Simulation summary

Task: estimate the optB88-vdW result for AlNbTiC (No. 164).
Answer: E_form -0.7 eV atom⁻¹

Q: What does r2SCAN+D3(BJ) give for InRbC2O6 (No. 148)?
A: The E_form is -1.8 eV atom⁻¹.

Q: What does GGA-PBEsol give for chalcopyrite CuBSe2 (+0.5% (001) biaxial strain)?
A: The lowest zone-centre optic mode frequency (negative when imaginary) is 73.98 cm⁻¹, the average electronic part of the relative permittivity is 9.935 and the long-wavelength index of refraction (isotropic average) is 3.152.

Task: estimate the r2SCAN+D3(BJ) result for ordered Hf0.25Zr0.75O2 (No. 1).
Answer: average electronic part of the relative permittivity 4.777 and long-wavelength index of refraction (isotropic average) 2.186

Q: What does PBEsol+DMFT give for NbTiSrBaO6 (No. 216) (lattice parameters set to BaSrZrNbO6 values)?
A: The largest persistent d-electron local moment in the paramagnet is 0.252 μ_B, the largest instantaneous d-shell magnetic moment is 1.418 μ_B and the ratio of the quasiparticle effective mass to the band mass is 1.373.

Q: What does HSE06 hybrid DFT give for Ca2Zn2Al (Immm) (remark: without LO-TO splitting)?
A: The highest optical phonon frequency at Γ is 279 cm⁻¹.

Q: What does r2SCAN meta-GGA give for PtNO2F6 (Cmmm) (at 1.5 GPa)?
A: The density of states N(E) averaged over approximately EF ± 0.2 eV is 0.542 states/eV per atom, the spin polarisation of the electronic states near the Fermi level is -94.51 % and the maximum spin magnetic moment on a single atom is 0.415 μ_B.

Q: What does r2SCAN meta-GGA give for CoRuZrSc (No. 99) (-2.4% (100) biaxial strain)?
A: The V/N is 16 Å³/atom.

Task: estimate the GGA-PBEsol result for In2AuBaGe (No. 107) (lattice parameters set to BaAuAl2Ge values).
Answer: ρ(300 K) 19 μΩ-cm

Task: estimate the rev-vdW-DF2 result for TiAl4O8 (No. 12) (remark: doubtful: it includes the strain energy of another functional's geometry).
Answer: E_form -3.2 eV atom⁻¹

Q: What does GGA-PBEsol give for Sr2Ba2P2O (No. 139) (remark: without LO-TO splitting)?
A: The highest optical phonon frequency at Γ is 341 cm⁻¹.

Q: What does r2SCAN meta-GGA give for VTiZrN3 (No. 149)?
A: The E_form is -1.5 eV atom⁻¹.

Task: estimate the HSE06+D3(BJ) result for tetradymite-type Bi2Se2Te (remark: without LO-TO splitting).
Answer: highest optical phonon frequency at Γ 181 cm⁻¹
Experiment gives it a highest zone-centre phonon of 159 cm⁻¹ (rhombohedral tetradymite-type, 300 K, polarised micro-Raman).

Q: What does HLE17 give for Ag2SCl6 (No. 12)?
A: The reciprocal of the direction-averaged inverse hole effective mass is 2.360 m_0.

Q: What does r2SCAN meta-GGA give for Zr2VGa3 (R-3m)?
A: The V/N is 17 Å³/atom.

Task: estimate the TASK result for PbB2ZrO6 (No. 148).
Answer: reciprocal of the direction-averaged inverse hole effective mass 3.146 m_0